Computed values

AlTlIn$_{2}$SbAs$_{3}$ (Cm)
functional: MACE-MPA-0 (machine-learned potential)
remark: without LO-TO splitting
ω$_{max}$(Γ): 304 cm⁻¹

CSi$_{3}$O$_{8}$ (C2)
functional: DFT-PBEsol
bulk modulus K: 32 GPa

GeSiN2O (Cm), +3% uniaxial strain along [010]
functional: HSE06@PBE
calculated E$_{g}$: 4.55 eV

HfMgSi$_{2}$O$_{7}$ (C2)
functional: DFT-PBE
mean bond length between the Hf site and its 6 nearest neighbours: 2.100 Å

Ti$_{2}$ZrNbO$_{8}$ (I-4m2)
functional: SevenNet-0 (machine-learned potential)
V/N: 12.4 Å³ per atom

SiC (P-6m2)
functional: PET-OMat-S (machine-learned potential)
V/N: 9.1 Å³ per atom
measured: SiC (R3m): volume = 10.35 Å³/atom (diffraction)

ReSSe (P-1)
functional: PET-OMat-S+D3(BJ) (machine-learned potential)
V/N: 19.2 Å³ per atom

PtNiTe2 (R3m), +1.5% biaxial strain in the (0001) plane
functional: r2SCAN+rVV10
DOS within ~0.2 eV of E$_{F}$: 0.501 states/eV per atom
mean Fermi speed: 7.205 10⁵ m/s